Simulation summary

## cubic Ba2TiNbO6 (Fm-3m, no. 225), neutral Ti interstitial, periodic cell with 40 atoms
DFT-r2SCAN results
density of states within about 0.4 eV of the Fermi energy: 0.238 states/eV per atom

## Sc3CoCu2 (Cmmm), W substituting for Sc (8-fold site), 16.7% W
HSE12 results
density of states within about 0.4 eV of the Fermi energy: 0.365 states/eV per atom
DOS spin polarization near EF: 7.72 %
net μ_spin per cell: 1.664 Bohr magnetons
largest atomic spin magnetic moment: 1.780 Bohr magnetons

## rhombohedral Mn4CoTe6 (R-3, no. 148)
DFT-r2SCAN results
density of states within about 0.4 eV of the Fermi energy: 0.374 states/eV per atom
DOS spin polarization near EF: 87.89 %
largest atomic spin magnetic moment: 4.376 Bohr magnetons

## orthorhombic Y2Co4GaGe3 (C222, no. 21)
DFT-PBEsol results
density of states within about 0.4 eV of the Fermi energy: 0.783 states/eV per atom

## PtAu2 (I4/mmm), neutral Pt-on-Au antisite, 27-atom cell
r2SCAN-L results
density of states within about 0.4 eV of the Fermi energy: 0.505 states/eV per atom

## cubic Co2FeSi (Pm-3m, no. 221)
DFT-r2SCAN results
density of states within about 0.4 eV of the Fermi energy: 0.392 states/eV per atom
DOS spin polarization near EF: -30.06 %
largest atomic spin magnetic moment: 3.174 Bohr magnetons
experiment: Co2FeSi (L2_1 full Heusler, Fm-3m): ordered moment = 2.6 μB (for Fe, 300 K, XMCD at L2)

## hexagonal TiS (titanium monosulfide) (P-6m2, no. 187)
DFT-HSE06 results
density of states within about 0.4 eV of the Fermi energy: 0.128 states/eV per atom

## NiAs-type niobium monosulfide, W at the Nb position, 1 of 24 replaced
DFT-HSE06 results
density of states within about 0.4 eV of the Fermi energy: 0.506 states/eV per atom

## hexagonal Sc3GeN2 (P63/mmc, no. 194), O at the N position, 1 of 12 replaced
HSE03 results
density of states within about 0.4 eV of the Fermi energy: 0.195 states/eV per atom

## TaPdCu4 (F-43m), neutral Pd vacancy, 24-atom cell
DFT-PBEsol results
density of states within about 0.4 eV of the Fermi energy: 0.497 states/eV per atom

## CaTi2Ir3 (P4/mmm)
rMS-RPBEl results
remark: doubtful
density of states within about 0.4 eV of the Fermi energy: 0.513 states/eV per atom

## triclinic Hf2ZrSn2Se10 (P-1, no. 2)
HSE06+D3(BJ) results
remark: doubtful: the average over energy may be far from the value at the Fermi level itself, and can even change the other way
density of states within about 0.4 eV of the Fermi energy: 0.094 states/eV per atom